DFT results

We ran PBE on Co2PtNi (Cmmm, no. 65) and found that its net magnetization is 1.12 μB/atom.
When La2CrNiO6 (Fm-3m, no. 225) is calculated with MACE-MPA-0 (machine-learned potential), the Voigt–Reuss–Hill shear modulus is 73.07 GPa, the Young's modulus (Voigt–Reuss–Hill average) is 194.4 GPa, the C11 is 274.1 GPa, the C12 is 149.2 GPa, the C44 is 81.11 GPa and the isotropic Poisson ratio (VRH) is 0.330.
When GaAlP2 (P3m1) (on the lattice of GaAlAs2) is calculated with PET-MAD-S 1.6 (machine-learned potential), the lowest Γ-point phonon frequency excluding acoustic modes (imaginary reported as negative) is 103.5 1/cm.
When Ga5InN6 (P3m1, no. 156) (+0.5% biaxial strain in the (0001) plane) is calculated with r²SCAN+rVV10, the computed electronic band gap is 1.18 eV.
We ran r²SCAN+rVV10 on KNi2Hg9 (P6/mmm, no. 191) and found that its density of states N(E) averaged over approximately EF ± 0.4 eV is 0.433 states/eV per atom.
We ran PBE on Ti3PtSi4 (Pm) (+1.5% biaxial strain in the (010) plane) and found that its distance from Pt to its farthest first-shell neighbor is 2.924 Å and its relative change in the (010) interplanar spacing is -1.308 %.
When indium(III) antimonide-I (-1.2% uniaxial strain along [111]) is calculated with r2SCAN, the atomic volume is 35.0 A^3/atom. When unstrained InSb (F-43m) is measured, the volume is 33.85 Å³/atom (diffraction).
We ran PET-OMat-S (machine-learned potential) on BeCd2S2Se (P3m1, no. 156) and found that its lowest Γ-point phonon frequency excluding acoustic modes (imaginary reported as negative) is 38.66 1/cm.
When Ta6GaSn (P-6m2, no. 187) is calculated with PBE, the E_form is 0.05 eV/atom.
We ran PBEsol on PtNi3SiGe3 (Pm) (-1% biaxial strain in the (001) plane) and found that its a-axis length is 5.308 Å, its cell length b is 3.441 Å, its unit cell dimension c is 5.885 Å, its crystallographic density Dx is 9.534 g cm⁻³, its mean NN distance is 2.336 Å and its shortest center-to-vertex distance in the Si coordination polyhedron is 2.233 Å.
When GeS (R3m) is calculated with LDA, the computed electronic band gap is 0.45 eV. Measurements on GeS (orthorhombic, Pnma) find a band gap of 1.65 eV (direct).
We ran PBEsol+U on TiSiO4 (F-43m) and found that its effective mass of electrons is 3.42 m_e.
We ran HSE03 on graphite (carbon) (P6_3/mmc, no. 194) (+3% biaxial strain in the (0001) plane) and found that its computed electronic band gap is 0.00 eV. In experiments on unstrained C (graphite, P63/mmc), the band gap is 0.0 eV (0 K).
We ran PBEsol on PdCoSi (Pm, no. 6) and found that its E_form is -0.56 eV/atom.
When zinc germanium nitride (R3m, no. 160) is calculated with PET-OMAD-S+D3(BJ) (machine-learned potential), the E_form is -0.21 eV/atom.
When Sb4S3Te3 (C2/m) is calculated with r²SCAN+D4, the atomic volume is 29.5 A^3/atom.
We ran PET-OMAD-S (machine-learned potential) on potassium hydrogen fluoride (I4/mcm, no. 140) (+1.2% biaxial strain in the (110) plane) and found that its strain energy Es is 0.684 meV/atom and its mean in-plane normal stress in the tension-positive convention is 0.677 GPa.
When ordered AlAs0.5Sb0.5 (R3m, no. 160) (-1.5% biaxial strain in the (0001) plane) is calculated with LDA, the atomic volume is 25.0 A^3/atom.
When YLuSi2O7 (C2) (+1.6% uniaxial strain along [001]) is calculated with r2SCAN, the distance from Y to its farthest first-shell neighbor is 2.346 Å and the mean lateral strain ε_lat is -0.538 %.
We ran EAM (force field) on FeCoNi2 (R-3m, no. 166) (remark: without LO-TO splitting) and found that its ω_max(Γ) is 308 1/cm.
When ordered In0.4Al0.6P (Imm2, no. 44) is calculated with GFN1-xTB (tight binding) (remark: without LO-TO splitting), the ω_max(Γ) is 392 1/cm.
We ran GW (G₀W₀@PBE) on InGaAlAs3 (Cm, no. 8) (+1% uniaxial strain along [001]) and found that its computed electronic band gap is 1.25 eV.
When a 2D form of ordered Zr0.5Ti0.5Se2 (-1.6% biaxial strain in its plane) is calculated with LDA (remark: doubtful: it includes the strain energy of another functional's geometry), the strain energy Es is -11.62 meV/atom.
When CaMgZn4As4 (P2/m) (-3.6% biaxial strain in the (001) plane) is calculated with LDA+U, the computed electronic band gap is 0.00 eV.
When Cr3SnP (P-421m) is calculated with PBEsol (remark: doubtful), the atomic volume is 14.6 A^3/atom.
We ran PBEsol on copper germanide (P-6m2, no. 187) (-1.5% biaxial strain in the (0001) plane) and found that its relative change in the (0001) interplanar spacing is 1.177 %.
We ran RPBE on magnesium orthostannate (Pbam, no. 55) and found that its mh* (harmonic average over directions) is 1.681 m_e.
When corundum-type vanadium trioxide (+3% uniaxial strain along [0001]) is calculated with PBE, the computed electronic band gap is 0.00 eV. Measurements on unstrained V2O3 (C2/c) find a band gap of 0.6 eV (at an unstated temperature).
When ZrW2 (Fd-3m) (+2.25% biaxial strain in the (001) plane) is calculated with r2SCAN, the atomic volume is 18.7 A^3/atom. As measured, unstrained ZrW2 (Fd-3m) has a volume of 18.40 Å³/atom (diffraction).
When Co7GeSi (P3m1, no. 156) (at 6 GPa) is calculated with PBE, the atomic volume is 10.8 A^3/atom.
When a 2D form of GeSc2Se4 is calculated with PBEsol (remark: doubtful), the WF is 5.18 eV.
When ordered Ga0.5Al0.5BN2 (P-6m2, no. 187) (at 2 GPa) is calculated with PBE0@PBE, the computed minimum direct band gap is 4.780 eV.